[TPSS] BiSbSTe2, sheet: E_vac − E_CBM = 4.44 eV
[PBE+D4] tolbachite (copper(II) chloride): magnetic moment per atom = 0.33 Bohr magnetons per atom
[PBEsol] CaRu2PAs (I4mm), using the CaFe2PAs cell parameters: average nearest-neighbor distance ⟨dNN⟩ = 2.414 Å, mean bond length between the Ru site and its 4 nearest neighbours = 2.306 Å
[PBEsol+D3(BJ)] Mg4SnZnO6 (P2/m) (remark: doubtful: it includes the strain energy of another functional's geometry): enthalpy of formation = -2.29 eV per atom
[PBEsol] La2Ag17 (R-3m), using the La2Zn17 cell parameters: calculated VBM–CBM gap = 0.00 eV
[B3LYP] CdZnO2 (R3m), +3% strain along [0001], no Poisson relaxation: calculated VBM–CBM gap = 1.62 eV
[r2SCAN] AgCuPdSn (F-43m), using the AgCuNiSn cell parameters: DOS near EF (about ±0.2 eV) = 0.275 states/eV per atom, Fermi-surface average of vF = 11.98 10⁵ m/s
[PBE] MgZn3O4 (Cm): calculated minimum direct energy gap = 1.216 eV; vs experiment: MgZn3O4 (alloy, P63mc): band gap 3.83 eV (film, optical absorption)
[AM05+U] EuBi3 (P4/mmm), +0.75% biaxial strain in the (001) plane: calculated VBM–CBM gap = 0.00 eV
[PW91] Sn3CGe2 (P3m1) (remark: doubtful): DOS near EF (about ±0.2 eV) = 0.128 states/eV per atom
[GFN1-xTB (tight binding)] wurtzite aluminum arsenide, using the GaAs cell parameters: G_VRH = 25.59 GPa, aggregate Young's modulus Y (VRH) = 61.42 GPa, elastic tensor component C11 = 71.12 GPa, elastic tensor component C12 = 19.25 GPa, elastic tensor component C13 = 9.87 GPa, elastic tensor component C33 = 87.39 GPa; vs experiment: unstrained AlAs (F-43m): shear modulus 44 GPa, Young's modulus 116 GPa
[r2SCAN] RhPtCuAl (F-43m): DOS near EF (about ±0.2 eV) = 0.591 states/eV per atom, Fermi-surface average of vF = 4.502 10⁵ m/s